HSE06@PBE gives a (100) slab of β-Ga₂O₃ (thickness t = 17.9 Å) an electron affinity of 4.41 eV. In the lab, it shows an electron affinity of 4 eV (single crystal, (100) face, photoemission spectroscopy). r²SCAN predicts that the (110) surface of zinc-blende AlAs in F-43m (6.0 Å film) has an ionization energy of 5.60 eV. In experiments on AlAs (F-43m), the ionisation energy is 6 eV. rev-vdW-DF2 predicts that the V_Pd× defect in Ge2 Ni3 Pd1 Si2 in Pm (32-atom cell, chemical potentials of the pure elements) (remark: doubtful: it includes the strain energy of another functional's geometry) has a formation energy of 1.39 eV. LDA predicts that a 2D form of Bi1 Sb1 Se1 Te2 in R3m (layer count 2) has an electron effective mass of 0.09 electron masses. PET-OMat-S (machine-learned potential) predicts that the Ag_Ti defect in C2 Hf1 Ti1 in R3̄m (1 in every 7 substituted) has a substitution energy of 6.53 eV. PBEsol+D3 predicts that a film with its surfaces parallel to the (111) planes of In (~10 Å thick, outermost In replaced by Sr) (remark: doubtful) has a density of states within about 0.2 eV of the Fermi level of 0.818 states/eV per atom. GGA-PBEsol gives a (112̄0) slab of C1 Si1 W2 in P6̄m2 (thickness t = 8.9 Å) a calculated band gap of 0.00 eV. GGA-PBEsol predicts that the Bi_S defect (next to 4 Zn) in Hg1 S4 Zn3 in P4̄m2 (+1.2% biaxial strain in the (001) plane (indexed on the ordered cell), 1 in 16) has a lattice constant a of 3.903 Å, a lattice constant c of 11.19 Å, a mean distance from the doped site to its 4 nearest neighbours of 2.617 Å and a change in volume per atom of 2.578 %.